{"formula": "Ga2TeS5", "sg": "P1", "xc": "r²SCAN", "remark": "doubtful: two programs disagree under PBEsol", "ρ_calc [g/cc]": 3.352, "mean nearest-neighbor separation [angstrom]": 2.281, "a-axis length [angstrom]": 6.359, "average distance between Ga and its 4 nearest neighbours [angstrom]": 2.290}
{"formula": "NbWS2Se2", "sg": "P-6m2", "xc": "r²SCAN+D3(BJ)", "ρ_calc [g/cc]": 6.933, "mean nearest-neighbor separation [angstrom]": 2.501, "a-axis length [angstrom]": 3.301, "c lattice constant [angstrom]": 12.66, "mean bond length between the Nb site and its 6 nearest neighbours [angstrom]": 2.565}
{"formula": "Al2CuSi", "sg": "P63/mmc", "xc": "r²SCAN", "ρ_calc [g/cc]": 3.971, "mean nearest-neighbor separation [angstrom]": 2.535, "a-axis length [angstrom]": 4.185, "c lattice constant [angstrom]": 8.027, "mean bond length between the Cu site and its 3 nearest neighbours [angstrom]": 2.416}
{"formula": "PbB2SnO6", "sg": "R-3", "xc": "r²SCAN", "ρ_calc [g/cc]": 6.076, "mean nearest-neighbor separation [angstrom]": 1.564, "a-axis length [angstrom]": 4.980, "c lattice constant [angstrom]": 16.93, "mean bond length between the Sn site and its 6 nearest neighbours [angstrom]": 2.055}
{"formula": "C15b Laves phase SnCu4Mg", "case": "under biaxial strain of -2% in the (001) plane", "xc": "r²SCAN", "ρ_calc [g/cc]": 7.917, "mean nearest-neighbor separation [angstrom]": 2.562, "distance from magnesium to the closest atom in its first coordination shell [angstrom]": 2.851, "d_max from Mg to its first coordination shell [angstrom]": 3.003, "(001) out-of-plane strain [%]": 1.626}
{"formula": "Pt2GeO6", "sg": "C2/m", "xc": "r²SCAN+rVV10", "ρ_calc [g/cc]": 9.018, "mean nearest-neighbor separation [angstrom]": 1.963, "a-axis length [angstrom]": 12.25, "b-axis length [angstrom]": 3.026, "c lattice constant [angstrom]": 5.578, "β (conventional cell) [deg]": 95.36}
{"formula": "Ag3WO3F3", "sg": "R3", "xc": "GGA-PBEsol", "ρ_calc [g/cc]": 7.205, "mean nearest-neighbor separation [angstrom]": 2.018, "a-axis length [angstrom]": 5.953, "c lattice constant [angstrom]": 13.80, "mean bond length between the Ag site and its 6 nearest neighbours [angstrom]": 2.528}
{"formula": "CsKAg2Te2", "sg": "P-3m1", "xc": "GGA-PBEsol", "ρ_calc [g/cc]": 5.338, "mean nearest-neighbor separation [angstrom]": 3.074, "a-axis length [angstrom]": 4.744, "c lattice constant [angstrom]": 10.26, "mean bond length between the Ag site and its 7 nearest neighbours [angstrom]": 3.277}
{"formula": "TiNbC2", "sg": "P-6m2", "xc": "GGA-PBEsol", "ρ_calc [g/cc]": 5.533, "mean nearest-neighbor separation [angstrom]": 2.096, "a-axis length [angstrom]": 3.631, "c lattice constant [angstrom]": 4.331, "mean bond length between the Nb site and its 4 nearest neighbours [angstrom]": 2.114}
{"formula": "Au3Zr", "sg": "I4/mmm", "xc": "r²SCAN", "ρ_calc [g/cc]": 15.45, "mean nearest-neighbor separation [angstrom]": 2.906, "a-axis length [angstrom]": 4.383, "c lattice constant [angstrom]": 7.636, "mean bond length between the Zr site and its 12 nearest neighbours [angstrom]": 2.970}
{"formula": "Hf2N2Se", "sg": "P63/mmc", "xc": "r²SCAN", "ρ_calc [g/cc]": 10.40, "mean nearest-neighbor separation [angstrom]": 2.277, "a-axis length [angstrom]": 3.607, "c lattice constant [angstrom]": 13.15, "minimum nearest-neighbour distance for Hf [angstrom]": 2.125}
{"formula": "ZrBaN2", "sg": "P4/nmm", "xc": "r²SCAN", "ρ_calc [g/cc]": 5.830, "mean nearest-neighbor separation [angstrom]": 2.237, "a-axis length [angstrom]": 4.170, "c lattice constant [angstrom]": 8.404, "mean bond length between the Zr site and its 5 nearest neighbours [angstrom]": 2.168, "expt.": "a = 4.161, c = 8.392 Å (powder, diffraction)"}
{"formula": "Ga2Ag2LaSr", "sg": "P-3m1", "case": "under uniaxial strain of +1.2% in the [11-20] direction", "xc": "r²SCAN", "ρ_calc [g/cc]": 6.382, "mean nearest-neighbor separation [angstrom]": 2.907, "distance from strontium to the closest atom in its first coordination shell [angstrom]": 3.432}
{"formula": "SiGe3S8", "sg": "I-42m", "xc": "r²SCAN+D3(BJ)", "ρ_calc [g/cc]": 3.183, "mean nearest-neighbor separation [angstrom]": 2.196, "a-axis length [angstrom]": 4.870, "c lattice constant [angstrom]": 22.10, "average distance between Ge and its 4 nearest neighbours [angstrom]": 2.234, "average distance between Si and its 4 nearest neighbours [angstrom]": 2.147}
{"formula": "SrNiSn2Si", "sg": "I4mm", "xc": "r²SCAN", "ρ_calc [g/cc]": 6.237, "mean nearest-neighbor separation [angstrom]": 2.591, "a-axis length [angstrom]": 4.580, "c lattice constant [angstrom]": 10.45, "mean first-shell distance at the Ni site [angstrom]": 2.224}
{"formula": "Pt2TiS6", "sg": "C2/m", "xc": "r²SCAN+D3(BJ)", "ρ_calc [g/cc]": 5.926, "mean nearest-neighbor separation [angstrom]": 2.392, "a-axis length [angstrom]": 11.57, "b-axis length [angstrom]": 3.492, "c lattice constant [angstrom]": 9.763, "β (conventional cell) [deg]": 116.4}
{"formula": "CaMgS2", "sg": "P4/mmm", "xc": "GGA-PBEsol", "ρ_calc [g/cc]": 2.653, "mean nearest-neighbor separation [angstrom]": 2.719, "a-axis length [angstrom]": 3.845, "c lattice constant [angstrom]": 5.440, "minimum nearest-neighbour distance for Mg [angstrom]": 2.719}
{"formula": "Se", "sg": "P3221", "xc": "r²SCAN+D3(BJ)", "ρ_calc [g/cc]": 4.602, "mean nearest-neighbor separation [angstrom]": 2.352, "a-axis length [angstrom]": 7.804, "c lattice constant [angstrom]": 4.862, "minimum nearest-neighbour distance for Se [angstrom]": 2.346, "expt.": "Se (β, P21/c): density = 4.8 g/cm³"}
{"formula": "chalcopyrite ZnGeN2", "xc": "GGA-PBEsol", "ρ_calc [g/cc]": 6.105, "mean nearest-neighbor separation [angstrom]": 1.907, "a-axis length [angstrom]": 4.541, "c lattice constant [angstrom]": 8.761, "mean bond length between the Zn site and its 4 nearest neighbours [angstrom]": 2.026}
{"formula": "Bi2Al5AsSb2", "sg": "R3m", "xc": "r²SCAN", "ρ_calc [g/cc]": 4.966, "mean nearest-neighbor separation [angstrom]": 2.629, "a-axis length [angstrom]": 4.350, "c lattice constant [angstrom]": 53.33, "mean bond length between the Bi site and its 4 nearest neighbours [angstrom]": 2.711}
{"formula": "V2SSe2Te", "sg": "P3m1", "xc": "r²SCAN+D3(BJ)", "ρ_calc [g/cc]": 5.477, "mean nearest-neighbor separation [angstrom]": 2.484, "a-axis length [angstrom]": 3.425, "c lattice constant [angstrom]": 12.52, "mean bond length between the V site and its 6 nearest neighbours [angstrom]": 2.520}
{"formula": "wolframite-type MgMoO4", "sg": "P2/c", "xc": "r²SCAN+rVV10", "ρ_calc [g/cc]": 4.732, "mean nearest-neighbor separation [angstrom]": 1.853, "a-axis length [angstrom]": 4.675, "b-axis length [angstrom]": 5.677, "c lattice constant [angstrom]": 4.873, "β (conventional cell) [deg]": 90.08}
{"formula": "Au3AgBi2", "sg": "I4/mmm", "xc": "r²SCAN", "ρ_calc [g/cc]": 12.88, "mean nearest-neighbor separation [angstrom]": 2.794, "a-axis length [angstrom]": 4.099, "c lattice constant [angstrom]": 17.15, "mean bond length between the Ag site and its 6 nearest neighbours [angstrom]": 2.867}
{"formula": "Ni2CoPt6Mg3", "sg": "C2/m", "xc": "r²SCAN", "ρ_calc [g/cc]": 13.83, "mean nearest-neighbor separation [angstrom]": 2.660, "a-axis length [angstrom]": 8.008, "b-axis length [angstrom]": 7.067, "c lattice constant [angstrom]": 6.339, "β (conventional cell) [deg]": 108.2}
{"formula": "NiCuW2", "sg": "P4/mmm", "xc": "r²SCAN", "ρ_calc [g/cc]": 15.19, "mean nearest-neighbor separation [angstrom]": 2.663, "a-axis length [angstrom]": 3.766, "c lattice constant [angstrom]": 3.776, "mean bond length between the Cu site and its 12 nearest neighbours [angstrom]": 2.666}
{"formula": "Ti2Zr3TaN6", "sg": "P-3m1", "xc": "r²SCAN", "ρ_calc [g/cc]": 8.014, "mean nearest-neighbor separation [angstrom]": 2.198, "a-axis length [angstrom]": 3.145, "c lattice constant [angstrom]": 15.34, "mean bond length between the Ta site and its 6 nearest neighbours [angstrom]": 2.196}
{"formula": "HfAs2O6F2", "sg": "P-3m1", "xc": "HSE06+D3", "ρ_calc [g/cc]": 4.554, "mean nearest-neighbor separation [angstrom]": 1.697, "a-axis length [angstrom]": 5.643, "mean bond length between the As site and its 4 nearest neighbours [angstrom]": 1.665}
{"formula": "Sn2HfS5Se", "sg": "P3m1", "xc": "r²SCAN+D3(BJ)", "ρ_calc [g/cc]": 5.181, "mean nearest-neighbor separation [angstrom]": 2.577, "a-axis length [angstrom]": 3.676, "c lattice constant [angstrom]": 17.95, "mean bond length between the Sn site and its 6 nearest neighbours [angstrom]": 2.598}
{"formula": "ZnCoPtZr", "sg": "I-4m2", "xc": "r²SCAN", "ρ_calc [g/cc]": 11.06, "mean nearest-neighbor separation [angstrom]": 2.715, "a-axis length [angstrom]": 4.433, "c lattice constant [angstrom]": 6.273, "mean bond length between the Co site and its 8 nearest neighbours [angstrom]": 2.715}
{"formula": "Hf2NbN2", "sg": "R-3m", "xc": "r²SCAN", "ρ_calc [g/cc]": 11.78, "mean nearest-neighbor separation [angstrom]": 2.230, "a-axis length [angstrom]": 3.194, "c lattice constant [angstrom]": 22.89, "mean bond length between the Nb site and its 6 nearest neighbours [angstrom]": 2.244}
{"formula": "AlGa2P3", "sg": "Cmc21", "xc": "r²SCAN", "ρ_calc [g/cc]": 3.524, "mean nearest-neighbor separation [angstrom]": 2.362, "a-axis length [angstrom]": 11.55, "b-axis length [angstrom]": 6.668, "c lattice constant [angstrom]": 6.345, "mean bond length between the P site and its 4 nearest neighbours [angstrom]": 2.365}
{"formula": "Ta2P2TeSe", "sg": "C2", "xc": "r²SCAN", "ρ_calc [g/cc]": 9.297, "mean nearest-neighbor separation [angstrom]": 2.646, "average distance between Se and its 4 nearest neighbours [angstrom]": 2.829, "average distance between Te and its 4 nearest neighbours [angstrom]": 2.841}